Calculated properties

| compound | space group | case | method | remark | result | experiment |
|---|---|---|---|---|---|---|
| Hg1 Mg3 Mn2 Te6 | P3m1, trigonal | - | PBEsol+DMFT | not the ground state | calculated VBM–CBM gap 0.96 eV | - |
| Co4 Nb1 Rh1 | F-43m, cubic | - | DFT (LDA) | - | net spin moment 0.75 μB/atom | - |
| Ca1 Ir2 Ti2 | I4/mmm, tetragonal | - | SevenNet-l3i5 (machine-learned potential) | without LO-TO splitting | highest-frequency Γ mode without LO–TO splitting 256 cm-1 | - |
| Rh1 Ta4 Zr1 | P4/mmm, tetragonal | - | DFT-PBEsol | - | bulk modulus B 188 GPa | - |
| δ-Al3Ni2 | P-3m1 | +2.25% shear strain between [0001] and [11-20] | GAM | without LO-TO splitting | highest-frequency Γ mode without LO–TO splitting 400 cm-1 | - |
| Al3 Pt2 Ru2 Ti1 | P4mm, tetragonal | - | MACE-MPA-0 (machine-learned potential) | - | G_VRH 74.21 GPa; E_VRH 198.4 GPa; C11 256.6 GPa; C12 168.9 GPa; C13 168.1 GPa; C33 302.7 GPa | - |
| Hf1 S1 Se1 | P3m1, trigonal | -0.8% biaxial strain in the (0001) plane | r²SCAN+D3(BJ) | - | out-of-plane strain normal to (0001) 0.341 % | - |
| A7 antimony | - | +3% biaxial strain in the (10-10) plane | DFT-PBEsol | - | average volume per atom 30.9 Å³ per atom | unstrained Sb (R-3m): volume = 29.99 Å³/atom (78 K, diffraction) |
| CdZn7S5Se3 | P3m1 | - | N12 | - | average volume per atom 21.1 Å³ per atom | - |
| Cu1 Pt1 | Pm-3m, cubic | - | PET-OMat-S (machine-learned potential) | - | average volume per atom 13.7 Å³ per atom | - |
| Be1 Cd1 S4 Zn2 | R3m, rhombohedral | - | r²SCAN+D3(BJ)-ATM | - | electron effective mass m* 0.23 m₀ | - |
| Ba2 O3 Sr1 | Immm, orthorhombic | +3% uniaxial strain along [010] | rigid-ion Morse (force field) | - | average volume per atom 20.0 Å³ per atom | - |